DFT results

compound	symmetry	case	functional	remark	result	measured
AgNiTi₄	P4/mmm	-	EAM (force field)	-	Hill shear modulus 34.24 GPa; Hill Young's modulus EH 92.63 GPa; elastic tensor component C11 141.5 GPa; elastic tensor component C12 69.03 GPa; elastic tensor component C13 99.66 GPa; elastic tensor component C33 124.9 GPa	-
Sn₂NbS₆	C2/m	on the lattice of VSn2S6	HSE06+D3(BJ)	-	calculated band gap 0.00 eV	-
Al₂Na₂As₃	P2₁/c	-2.4% biaxial strain in the (010) plane	PET-MAD-S 1.6 (machine-learned potential)	-	strain energy per atom 6.683 meV per atom; average in-plane stress (σxx + σyy)/2 (tensile > 0) -2.032 GPa	-
AlB₂ (aluminium diboride)	P6/mmm	+1% uniaxial strain along [11-20]	r2SCAN meta-GGA	-	density of states within about 0.2 eV of the Fermi energy 0.116 states/eV per atom; strain energy per atom 1.559 meV per atom; σ (uniaxial, tension positive) 5.725 GPa	-
Bi₃In₂Sb	P6̄m2	-3% uniaxial strain along [0001]	SCAN	-	calculated band gap 0.00 eV	-
Cu₃RuMg₄	P4/mmm	-	r2SCAN meta-GGA	-	density of states within about 0.2 eV of the Fermi energy 0.559 states/eV per atom	-
RhIrZrMg	P4̄2m	-	r2SCAN meta-GGA	-	calculated density 10.50 g cm⁻³; average nearest-neighbour interatomic distance 2.748 Å; lattice constant a 6.441 Å; length of lattice vector c 6.263 Å; mean Ir-site bond distance (CN = 8) 2.764 Å	-
NbTiLu₂O₇	Cmcm	-	r2SCAN meta-GGA	-	net magnetization 0.09 μB/atom	-
SnMgS₃	C2/c	-	MACE-MPA-0 (machine-learned potential)	without LO-TO splitting	top zone-centre optical mode 361 cm⁻¹	-
AgKO₂	Pmmm	-	HSE06 hybrid DFT	-	lattice constant a 2.973 Å; cell parameter along the b axis 3.667 Å; length of lattice vector c 5.898 Å; calculated density 4.621 g cm⁻³; average nearest-neighbour interatomic distance 2.211 Å	-
tetragonal strontium titanium oxide	I4/mcm	-	r2SCAN meta-GGA	-	calculated band gap 2.31 eV	band gap = 3.25 eV (perovskite, single crystal, 8 K, time-gated photoluminescence)
Na4Li4HfZrO8	P-1	-	MACE-MPA-0 (machine-learned potential)	without LO-TO splitting	top zone-centre optical mode 603 cm⁻¹	-
Mn4Co8SnPb3	Pm-3m	+1.6% uniaxial strain along [001], other dimensions held	DFT (PBEsol)	-	average nearest-neighbour interatomic distance 2.584 Å; minimum distance from Co to its nearest neighbors 2.564 Å; distance from cobalt to the furthest atom in its first coordination sphere 3.084 Å	-
CdTi₂Sc₂Sb	I4mm	-	r2SCAN+rVV10	-	density of states within about 0.2 eV of the Fermi energy 0.830 states/eV per atom; spin polarisation near the Fermi level 24.74 %; largest atomic spin magnetic moment 1.137 μB	-
CrB-type VB	Cmcm	-4.5% uniaxial strain along [010]	optB88-vdW	-	calculated band gap 0.00 eV	unstrained VB (Cmcm): band gap = 0 eV (metallic, no gap)
AuSmGe	Cmc2₁	-	HSE06 hybrid DFT	-	net magnetization 0.00 μB/atom	-
NOCl (nitrogen oxychloride)	Pnma	-	DFT-LDA	-	mean atomic volume 15.7 A^3/atom	-
Al₄Ag	R3̄m	-	HISS	-	mean atomic volume 16.4 A^3/atom	-
Ru₂BiKO₆	P4/mmm	-	SevenNet-l3i5 (machine-learned potential)	-	min. optical phonon freq. at Γ (imag. as negative) -133.9 cm⁻¹	-
SiS₂ (silicon(IV) sulfide)	P4₂/nmc	on the lattice of GeS2	DFT-LDA	doubtful: a control may not isolate what it is meant to, or may not be quite as described	Hill shear modulus 24.12 GPa; Hill Young's modulus EH 58.60 GPa; elastic tensor component C11 158.7 GPa; elastic tensor component C12 -10.38 GPa; elastic tensor component C13 12.39 GPa; elastic tensor component C44 15.20 GPa	-
ordered K₀.₂₅Rb₀.₇₅LiTe	I4mm	-	WC	-	electron band mass 0.23 m_0	-
Zn₃Ru₂Y	P6/mmm	-	PET-OMat-S (machine-learned potential)	-	elastic tensor component C44 57.83 GPa; ν (Hill average) 0.348; vL (polycrystal) 4.674 km s⁻¹; S-wave velocity of the polycrystalline material 2.254 km s⁻¹; Debye temperature derived from elastic moduli 294.1 K	-
TaPt₂S₆	C2/m	-	r2SCAN+rVV10	doubtful: the cells may differ in a second way, such as a distortion that only some of them made, so their differences needn't come from the stated change	lattice constant a 11.63 Å; length of lattice vector c 9.853 Å; β (conventional cell) 116.1 degrees	-
C₃₈H₂₂	P2₁/c	at 2 GPa	PBEsol+D3	doubtful	electron band mass 2.85 m_0	-